AlB2-type MgB2 (space group P6/mmm)
functional: DFT-r2SCAN
remark: doubtful; without LO-TO splitting
highest phonon wavenumber at q = 0 (without LO–TO splitting): 709 cm^-1

zinc-blende GaN (space group F-43m)
functional: DFT-PBEsol
remark: without LO-TO splitting
highest phonon wavenumber at q = 0 (without LO–TO splitting): 534 cm^-1
measured: highest zone-centre phonon = 552 cm⁻¹

theta-NTa (space group P-6m2)
functional: DFT-PBEsol
remark: without LO-TO splitting
highest phonon wavenumber at q = 0 (without LO–TO splitting): 554 cm^-1

wurtzite BP, +2% biaxial strain in (0001), no Poisson relaxation
functional: GFN1-xTB (tight binding)
remark: without LO-TO splitting
highest phonon wavenumber at q = 0 (without LO–TO splitting): 764 cm^-1
measured: unstrained BP (zinc blende, F-43m): highest zone-centre phonon = 794 cm⁻¹ (300 K, Raman scattering)